Calculated properties

| crystal | symmetry | system | theory | remark | result | observed |
|---|---|---|---|---|---|---|
| Al6Si5 | R-3c, rhombohedral | - | r²SCAN+rVV10 | - | formation energy 0.14 eV per atom | - |
| NbRu2Al | Fm-3m, cubic | +1.5% uniaxial deformation along [111] | r²SCAN+rVV10 | - | D(E) averaged from about 0.2 eV below to about 0.2 eV above EF 0.045 states/eV per atom; strain energy Es 3.142 meV atom⁻¹; longitudinal stress in uniaxial tension (+) or compression (−) 4.809 GPa | - |
| CaCdAsH | P6_3mc, hexagonal | +0.5% uniaxial deformation along [11-20] | B1WC | - | calculated direct band gap 2.035 eV; strain energy Es 0.119 meV atom⁻¹; longitudinal stress in uniaxial tension (+) or compression (−) 0.442 GPa | - |
| Pd2InSn | P4/mmm, tetragonal | - | HSE06 | - | D(E) averaged from about 0.2 eV below to about 0.2 eV above EF 0.244 states/eV per atom; Hill-averaged shear modulus GH 24.83 GPa; Young's modulus (Voigt–Reuss–Hill average) 69.64 GPa; single-crystal elastic constant C11 143.9 GPa; single-crystal elastic constant C12 111.9 GPa; single-crystal elastic constant C13 103.2 GPa | - |
| Cs2AuAs | Cmcm, orthorhombic | ε_biax = +0.75% in the (001) plane | PET-MAD-S 1.6 (machine-learned potential) | - | strain energy Es 0.429 meV atom⁻¹; avg. in-plane stress (+ = tension) 0.242 GPa | - |
| Cd6SeSTe4 | C2, monoclinic | - | PET-OMAD-S (machine-learned potential) | - | bulk elastic modulus 50 GPa | - |
| iron(II) sulfide | P4/nmm, tetragonal | - | LDA | - | calculated Eg 0.00 eV | FeS (hexagonal troilite, P-62c): band gap 0.04 eV |
| Cr2MoFe | Fm-3m | - | r2SCAN | not the ground state; doubtful | total magnetic moment per atom 0.44 μ_B/atom | - |
| Ga4SeSTe4 | P1, triclinic | - | r²SCAN+SOC | doubtful: it includes the strain energy of another functional's geometry | formation energy -0.51 eV per atom | - |
| WAlSe4 | Cmmm, orthorhombic | - | WC | - | D(E) averaged from about 0.4 eV below to about 0.4 eV above EF 0.635 states/eV per atom | - |
| Nb3SeTe8 | C2/m, monoclinic | - | MS-PBEl | - | D(E) averaged from about 0.4 eV below to about 0.4 eV above EF 0.651 states/eV per atom | - |
| magnesium selenide | P4/nmm, tetragonal | - | HSE06+D3 | - | density 3.632 g/cc; mean distance to the closest neighbouring atom 2.597 Å; cell parameter a 4.586 Å; mean bond length between the Se site and its 4 nearest neighbours 2.597 Å | MgSe (phase not stated): density 4.21 g/cm³ |
| GaIn4BAs6 | Cm, monoclinic | - | GAM | - | volume 26.7 Å3/atom | - |
| As4S3O | P1, triclinic | ε_biax = -3% in the (001) plane | mBEEF | - | calculated Eg 0.98 eV | - |
| niobium tetrafluoride | I4/mmm, tetragonal | -2% uniaxial deformation along [100] | vdW-DF-cx | - | volume 13.2 Å3/atom | - |
| Al2CF2 | P-3m1, trigonal | - | r2SCAN | - | density 3.243 g/cc; mean distance to the closest neighbouring atom 2.037 Å; cell parameter a 2.981 Å; c 6.918 Å; mean bond length between the Al site and its 7 nearest neighbours 2.136 Å | - |